DFT results

Formula, Space group, Case, Theory, Remark, Result, experiment
potassium tetrafluoroiodate, No. 140, -, PET-MAD-S 1.6 (machine-learned potential), -, volume 19.1 Å³ per atom, -
hexagonal close-packed zinc, -, -, PBEsol, -, density of states within about 0.2 eV of the Fermi level 0.187 states/eV per atom; mean Fermi velocity 14.86 10⁵ m/s, -
BeAu, Pm-3m, -, PBE, -, volume 13.0 Å³ per atom, BeAu (P213): volume = 12.71 Å³/atom (diffraction)
ordered Sn0.5Si0.5O2, No. 113, -, r2SCAN, doubtful: it includes the strain energy of another functional's geometry, energy of formation -2.31 eV per atom, -
ScCu2GaO4, No. 164, -, PBE, -, static permittivity 12.3, -
ordered Ga0.8Al0.2P, No. 44, under biaxial strain of -1.2% in the (001) plane, revPBE+D3(BJ), -, hole mass (harmonic mean over directions) 0.241 m_e, -
BaSrZr2O6, No. 38, sheared by +4.5% between the [010] and [001] axes, optB86b-vdW, doubtful, hole mass (harmonic mean over directions) 1.701 m_e, -
TiCu, No. 12, -, SevenNet-0 (machine-learned potential), -, energy of formation -0.08 eV per atom, TiCu (P4/nmm): formation enthalpy = -22.25 kJ/mol (calorimetry)
TaNbW5Mo, No. 160, under biaxial strain of +0.8% in the (0001) plane, SevenNet-l3i5 (machine-learned potential), -, volume 16.6 Å³ per atom, -
Mg2Cd6S3Se5, No. 8, under biaxial strain of +2% in the (001) plane, MACE-MPA-0 (machine-learned potential), -, "energy relative to the unstrained cell 4.154 meV/atom; mean in-plane stress, positive in tension 1.183 GPa", -
Mg4Zn3O7, Cm, +3% uniaxial strain along [001], PBEsol, -, mean electron mass 0.27 electron masses, -
iron palladium, No. 166, -, WC, -, density of states within about 0.2 eV of the Fermi level 0.942 states/eV per atom; mean Fermi velocity 3.644 10⁵ m/s; spin polarisation near the Fermi level -69.04 %; largest spin moment on one atom 2.970 μB, "FePd (CuAu (L1_0) type, ordered, P4/mmm): ordered moment = 2.9 μB (for Fe, extrapolated to 0 K, neutron diffraction and magnetization)"
KIr4O8, No. 87, under biaxial strain of -1% in the (001) plane, PBE, doubtful, density of states within about 0.4 eV of the Fermi level 0.532 states/eV per atom, -
ordered Si2.5Ge1.5C, No. 119, under biaxial strain of +1% in the (001) plane, r2SCAN, -, density of states within about 0.2 eV of the Fermi level 0.078 states/eV per atom, -
ordered Zr0.5Ti0.5Si2, No. 38, under biaxial strain of +0.5% in the (001) plane, PBE, -, longest distance from Ti to its first shell of neighbours 2.800 Å; strain normal to the (001) plane -0.402 %, -
cubic perovskite CsCaCl3, Pm-3m, -3% biaxial strain in the (110) plane, PBE, -, density 2.951 g/cm³; mean distance to the nearest neighbour 2.900 Å; shortest distance from Ca to its first shell of neighbours 2.650 Å; longest distance from Ca to its first shell of neighbours 2.725 Å; strain normal to the (110) plane 2.368 %, unstrained CsCaCl3 (Pm-3m): density = 2.9 g/cm³